First-principles data

At the LDA level, BiInGa₂O₆ (space group R3̄, No. 148) (R3̄ atomic arrangement with 100% mixed pairs) shows an effective mass of electrons of 0.77 m0.

According to GGA-PBEsol, Zr₂GeO₃ (space group P6̄m2, No. 187) has a formation energy of -2.1 eV atom⁻¹.

According to GGA-PBEsol, Sc₂Te₃ (space group C2/c, No. 15) (+2% isotropic strain within the (001) plane) has a calculated band gap of 0.0 eV.

At the PBE+SOC level, t-ZrO₂ (remark: doubtful) shows a directionally averaged hole effective mass (harmonic mean) of 1.549 m0.

According to SevenNet-0 (machine-learned potential), Si₂SnGe (space group P31m, No. 157) (-2% isotropic strain within the (0001) plane) has a strain energy Es of 6.583 meV atom⁻¹ and an average in-plane normal stress (+ tensile, − compressive) of -2.202 GPa.

At the GGA-PBEsol level, CoSi₂ (space group Cmce, No. 64) shows an a-axis length of 10.33 Å, a b lattice parameter of 5.340 Å, a length of lattice vector c of 5.343 Å, a theoretical density of 5.189 g/cm³, an average nearest-neighbor distance of 2.331 Å and a min. NN distance for Co of 2.320 Å. In the lab, CoSi2 (C1, Fm-3m) shows a density of 4.98 g/cm³.

According to rigid-ion Morse (force field), tetragonal perovskite BaTiO₃ (uniaxial ε_[001] = +1%, ε⊥ = 0) (remark: doubtful) has a strain energy Es of 0.880 meV atom⁻¹ and a uniaxial tensile stress (negative in compression) of 2.164 GPa.

At the PET-OMAD-S+D3(BJ) (machine-learned potential) level, ScGa₂AlN₄ (space group Pm, No. 6) shows a bulk modulus of 178 GPa.

At the PBE0 level, Pb₂TiSnO₆ (space group P4/mmm, No. 123) shows a calculated band gap of 3.8 eV.

At the r²SCAN+D3(BJ)-ATM level, yavapaiite-type BaSnP₂O₈ (+0.8% uniaxial deformation along [001]) shows an effective mass of electrons of 0.63 m0.

At the PET-OMat-S (machine-learned potential) level, L10 FePd (space group P4/mmm, No. 123) shows a V/N of 14 Å^3/atom.

At the LDA level, SrGeO3 (space group R32) shows a calculated Eg (direct) of 1.387 eV. In the lab, SrGeO3 (cubic perovskite, Pm-3m) shows a smallest direct gap of 3.5 eV.